Calculated properties

* Cu3SbS4 (P-43m, No. 215), zinc incorporated on the copper sublattice (Zn_Cu), 1 of 12 replaced: r2SCAN meta-GGA lattice constant a 5.394 Å, mean distance from the doped site to its 4 nearest neighbours 2.343 Å, change in volume per atom 1.194 %
* TiTa2WN4 (P3m1), Sb substituting for Ta (site 2 of 2), 25% Sb: r2SCAN meta-GGA lattice constant a 2.935 Å, lattice constant c 11.94 Å, mean distance from the doped site to its 6 nearest neighbours 2.716 Å, change in volume per atom 7.517 %
* K3SiTe3 (C2/m, No. 12): r2SCAN meta-GGA lattice constant a 9.688 Å, lattice constant b 13.78 Å, lattice constant c 8.915 Å [measured: a = 9.652, b = 13.621, c = 8.902 Å (on the paper's own axes)]
* Ta3InB2 (P6_3/mmc, No. 194): r2SCAN meta-GGA lattice constant a 3.268 Å, lattice constant c 19.44 Å
* Nb6MnRh (Pm-3), Au substituting for Rh, 1 in 4: r2SCAN meta-GGA lattice constant a 5.120 Å, mean distance from the doped site to its 12 nearest neighbours 2.905 Å, change in volume per atom 0.633 %
* NaF3 (R-3m, No. 166): r2SCAN meta-GGA lattice constant a 3.610 Å, lattice constant c 15.83 Å
* MgScAu2Si2 (Amm2, No. 38), germanium incorporated on the silicon sublattice (Ge_Si), 1 of 8 replaced: r2SCAN meta-GGA lattice constant a 6.916 Å, lattice constant b 4.199 Å, lattice constant c 7.271 Å, mean distance from the doped site to its 7 nearest neighbours 2.687 Å, change in volume per atom 0.668 %
* Ti6Cd2P (P-62m, No. 189): r2SCAN meta-GGA lattice constant a 7.407 Å, lattice constant c 3.290 Å, density 5.769 g/cm³, mean distance to the nearest neighbour 2.629 Å, mean distance from Cd to its 11 nearest neighbours 2.942 Å
* KAuCl2 (P6_3/mmc, No. 194): r2SCAN meta-GGA lattice constant a 4.866 Å, lattice constant c 14.63 Å
* BaMo2F8 (Immm, No. 71): HSE06 hybrid DFT (remark: not the ground state) lattice constant a 4.121 Å, lattice constant b 8.493 Å, lattice constant c 9.486 Å
* ordered GeS0.5Te0.5 (R3m, No. 160), bismuth incorporated on the tellurium sublattice (Bi_Te), 14.3% Bi doping: DFT (PBEsol) lattice constant a 3.955 Å, lattice constant c 19.96 Å, mean distance from the doped site to its 6 nearest neighbours 2.917 Å, change in volume per atom 0.476 %
* RhCoNi4Al6 (Pmm2): r2SCAN meta-GGA lattice constant a 2.920 Å, lattice constant b 5.754 Å, lattice constant c 8.581 Å
* CaMgIn (I4/mmm, No. 139): r2SCAN meta-GGA lattice constant a 4.565 Å, lattice constant c 16.23 Å
* CuZn2Al (I4/mmm, No. 139): r2SCAN meta-GGA lattice constant a 3.762 Å, lattice constant c 7.730 Å
* Cu3AsS4 (Pmn2_1, No. 31), bismuth incorporated on the arsenic sublattice (Bi_As), 1 of 4 replaced: r2SCAN meta-GGA lattice constant a 7.450 Å, lattice constant b 6.466 Å, lattice constant c 6.190 Å, mean distance from the doped site to its 4 nearest neighbours 2.580 Å, change in volume per atom 2.997 %
* half-Heusler VRuSb, osmium incorporated on the ruthenium sublattice (Os_Ru), 1 of 8 replaced: r2SCAN meta-GGA lattice constant a 6.012 Å, mean distance from the doped site to its 8 nearest neighbours 2.609 Å, change in volume per atom 0.237 %
* SnPt3S2Se6 (Pm, No. 6): HSE06+D3 lattice constant a 8.435 Å, lattice constant b 3.680 Å, lattice constant c 8.673 Å, density 7.699 g/cm³, mean distance to the nearest neighbour 2.464 Å, β of the conventional cell 95.81 °
* Ni8In2Bi (P4/mmm): r2SCAN meta-GGA lattice constant a 3.687 Å, lattice constant c 11.12 Å
* Ruddlesden-Popper Sr2TiO4: HSE06 hybrid DFT lattice constant a 3.882 Å, lattice constant c 12.54 Å [measured: a = 3.88, c = 12.6 Å (K2NiF4 type, X-ray diffraction)]
* YMn2B2 (I4/mmm), Ga substituting for B, 1 in 10: r2SCAN meta-GGA lattice constant a 3.639 Å, lattice constant c 10.04 Å, mean distance from the doped site to its 4 nearest neighbours 2.390 Å, change in volume per atom 3.566 %
* LaCoN3 (C2/m): r2SCAN meta-GGA lattice constant a 10.71 Å, lattice constant b 4.046 Å, lattice constant c 7.446 Å, density 5.071 g/cm³, mean distance to the nearest neighbour 1.654 Å, β of the conventional cell 103.1 °
* MnAl4 (I4/m, No. 87): DFT (PBEsol) lattice constant a 6.229 Å, lattice constant c 3.645 Å, density 3.825 g/cm³, mean distance to the nearest neighbour 2.633 Å, shortest distance between two atoms 2.627 Å [measured: MnAl4 (phase not stated): density = 3.624 g/cm³ (X-ray)]
* CaPd12Sn3 (P4/mmm): r2SCAN meta-GGA lattice constant a 4.031 Å, lattice constant c 16.05 Å
* WSi4C5 (R3m, No. 160): r2SCAN meta-GGA lattice constant a 3.090 Å, lattice constant c 39.45 Å
* BaAl4Se7 (Pc): HSE06 hybrid DFT lattice constant a 7.684 Å, lattice constant b 6.581 Å, lattice constant c 14.87 Å
* Ti3AlC2 (P63/mmc), Au substituting for Al, 25% Au: r2SCAN meta-GGA lattice constant a 3.070 Å, lattice constant c 18.62 Å, mean distance from the doped site to its 12 nearest neighbours 2.973 Å, change in volume per atom -0.016 %
* alpha-Ga2O3 (R-3c, No. 167), phosphorus incorporated on the oxygen sublattice (P_O), 1 of 24 replaced: HSE06 hybrid DFT lattice constant a 5.062 Å, lattice constant c 13.60 Å, mean distance from the doped site to its 4 nearest neighbours 2.258 Å, change in volume per atom 4.476 %
* cubic perovskite BaNbO3 (Pm-3m, No. 221), titanium incorporated on the niobium sublattice (Ti_Nb), 25% Ti doping: r2SCAN meta-GGA lattice constant a 4.076 Å, mean distance from the doped site to its 6 nearest neighbours 2.034 Å, change in volume per atom -1.769 %
* Au7ZnIn2Sb2 (Fmmm, No. 69): r2SCAN meta-GGA lattice constant a 5.654 Å, lattice constant b 5.655 Å, lattice constant c 32.95 Å
* Y5Co2Pt (Fmmm, No. 69): r2SCAN meta-GGA lattice constant a 10.09 Å, lattice constant b 10.09 Å, lattice constant c 14.42 Å
* Sn3S2Se4 (P-3m1, No. 164), phosphorus incorporated on the sulfur sublattice (P_S), 25% P doping: r2SCAN+D3(BJ) lattice constant a 3.816 Å, lattice constant c 17.70 Å, mean distance from the doped site to its 3 nearest neighbours 2.496 Å, change in volume per atom -1.294 %
* ordered PbS0.25Se0.5Te0.25 (P2/m, No. 10), antimony incorporated on the tellurium sublattice (Sb_Te), 1 of 4 replaced: r2SCAN meta-GGA lattice constant a 7.590 Å, lattice constant b 4.380 Å, lattice constant c 7.625 Å, mean distance from the doped site to its 6 nearest neighbours 3.096 Å, change in volume per atom -0.796 %